Computed values

## rhombohedral GeSe, isolated sheet, thickness of 3 layers
PBE results
remark: doubtful
work function: 5.03 eV
measured: GeSe (Pnma): work function = 5.27 eV (photoemission)

## monoclinic Cu3Se2 in #8, neutral oxygen in an interstitial position (O_i), supercell of 30 atoms
r2SCAN results
density of states within about 0.4 eV of the Fermi level: 0.528 states/eV per atom

## rhombohedral ScSbSeTe2 in #160, neutral tellurium vacancy (V_Te) (next to 3 Sc), -1% biaxial epitaxial strain on (0001) (ordered-phase indexing), 35-atom simulation cell
LDA results
remark: doubtful
density of states within about 0.4 eV of the Fermi level: 0.277 states/eV per atom

## rhombohedral KCuNb2O6 in #155
r2SCAN results
remark: doubtful
hole mass (harmonic mean over directions): 3.861 m_e

## orthorhombic GeSnSi2O8 in #71
r2SCAN results
mean electron effective mass: 0.31 m_e

## orthorhombic HfTiN(010) in #65, 7.5 Å thick
PBEsol results
work function: 3.62 eV

## rutile (TiO2), neutral titanium vacancy (V_Ti), supercell of 24 atoms
HSE06 results
calculated widest gap near the Fermi level: 1.857 eV
calculated gap between filled and empty levels: 0.000 eV
net spin moment of the cell: 4 μB
largest spin moment on one atom: 0.370 μB
measured: undoped TiO2 (rutile, P42/mnm): band gap = 3.0 eV (direct)

## B3 ZnO
LDA results
calculated widest gap near the Fermi level: 0.686 eV
calculated gap between filled and empty levels: 0.686 eV
measured: band gap = 3.27 eV (zinc blende)

## tetragonal SnCdSe2 in #123, indium replacing cadmium (In_Cd), on 1 of 8 sublattice sites
r2SCAN results
lattice constant a: 4.148 Å
lattice constant c: 5.861 Å
mean distance from the doped site to its 6 nearest neighbours: 3.049 Å
change in volume per atom: 0.720 %

## HfO2 in P42/nmc, (100) surface, 3.6 Å film
HSE06@PBE results
calculated band gap: 5.71 eV
measured: bulk HfO2 (monoclinic, P21/c): band gap = 5.7 eV

## rhombohedral SiC(11-20) in #166, 7.7 Å thick
MACE-MPA-0 (machine-learned potential) results
surface energy: 1.86 J/m2
measured: SiC (hexagonal, P63mc): mean surface energy = 3 J/m²

## L12 Pt3Al(111), 8.9 Å thick
PBEsol results
density of states within about 0.2 eV of the Fermi level: 0.889 states/eV per atom